DFT results

r2SCAN predicts that triclinic CaBi7Zr6O23(OH) (P1) (NSP calculation) has a computed band gap E_g of 3.41 eV.

G0W0 with spin-orbit coupling gives tetragonal ZnInGaTe4 (I-4) a computed band gap E_g of 1.78 eV.

G0W0 with spin-orbit coupling gives orthorhombic Rb3InAs2 (Ibam) a computed band gap E_g of 1.32 eV.

r2SCAN gives Pt3Te2 (Cmcm) a computed band gap E_g of 0.00 eV.

r2SCAN gives orthorhombic NbMo2Re (Immm) a computed band gap E_g of 0.00 eV.

r²SCAN+rVV10 predicts that rhombohedral Sc5Bi4Se (R-3m) has a computed band gap E_g of 0.00 eV.

DD-RSH-CAM with spin-orbit coupling predicts that trigonal BaBi2O6 (P-31m) has a computed band gap E_g of 4.20 eV. In experiments on BaBi2O6 (P-31m), the band gap is 2.6 eV (powder, 295 K, diffuse reflectance).

HSE06 with spin-orbit coupling gives monoclinic Ba3Mg2Bi4 (C2/m) a computed band gap E_g of 0.00 eV.

HSE06 gives cubic tin monotelluride a computed band gap E_g of 0.24 eV. When it is measured, the band gap is 0.3 eV (0 K).

r²SCAN+rVV10 predicts that rhombohedral ordered Mg0.5Cd0.5Te (R3m) has a computed band gap E_g of 1.85 eV.

r2SCAN predicts that rhombohedral Sm2FeIr3 (R-3m) (remark: 4f levels left out) has a computed band gap E_g of 0.00 eV.

HSE06 gives orthorhombic DyRhO3 (remark: 4f levels left out) a computed band gap E_g of 2.65 eV.

HSE06 predicts that orthorhombic indium antimonate (Cmmm) has a computed band gap E_g of 2.52 eV.

r²SCAN+U gives GdMnO3 (Pnma) a computed band gap E_g of 0.47 eV. Measurements on GdMnO3 (Pnma) find an optical gap of 1.2 eV (roughly, taken as an indirect gap, at an unstated temperature, from a Tauc plot of absorption, on a sol-gel sample).

r2SCAN gives cubic CuIn5Se4S4 (F-43m) a computed band gap E_g of 0.00 eV. As measured, CuIn5Se4S4 (phase not stated) has a band gap of 1.3 eV (film, spray-pyrolysed).

HSE06+D3 predicts that trigonal Ta3TeI4Br3 (P3m1) has a computed band gap E_g of 1.45 eV.

HSE06 gives tetragonal BiOS (I4/mmm) a computed band gap E_g of 1.09 eV.

DD-RSH-CAM with spin-orbit coupling gives CuVO3 (C2/c) a computed band gap E_g of 2.22 eV.

r2SCAN predicts that hexagonal ThPdSi (P63mc) has a computed band gap E_g of 0.00 eV.

DD-r²SCANH with spin-orbit coupling gives orthorhombic ordered MgTe0.75Se0.25 (Pmn21) a computed band gap E_g of 3.89 eV.

r2SCAN gives rhombohedral Bi3AsTe6 (R3m) a computed band gap E_g of 0.60 eV.

r²SCANh gives chalcopyrite BeSnAs2 a computed band gap E_g of 1.45 eV.

G0W0 with spin-orbit coupling predicts that monoclinic CdSnSbP (Cc) has a computed band gap E_g of 0.44 eV.

HSE06 gives AsN9 (P21/c) a computed band gap E_g of 4.33 eV.

DD-r²SCANH with spin-orbit coupling predicts that monoclinic Al7SbC32N16H32Br24 (C2) has a computed band gap E_g of 3.85 eV.

r2SCAN predicts that orthorhombic Sc12Cu5Sn (Immm) has a computed band gap E_g of 0.00 eV.

HSE06 gives Ga2BiP (I-42d) a computed band gap E_g of 0.44 eV.

HSE06 predicts that trigonal thallous sulfide (P31m) has a computed band gap E_g of 1.35 eV. In experiments on Tl2S (R-3), the band gap is 1.2 eV.

r2SCAN predicts that kesterite Cu2BeSnSe4 has a computed band gap E_g of 0.47 eV.

GW (G0W0 from r²SCAN) gives half-Heusler LiMgP (F-43m) a computed band gap E_g of 2.74 eV. Measurements on it find a band gap of 2.43 eV (optical).

r2SCAN predicts that orthorhombic Sr2RhZn (Pnma) has a computed band gap E_g of 0.00 eV.

r2SCAN predicts that double perovskite Sr2LuIrO6 has a computed band gap E_g of 0.00 eV.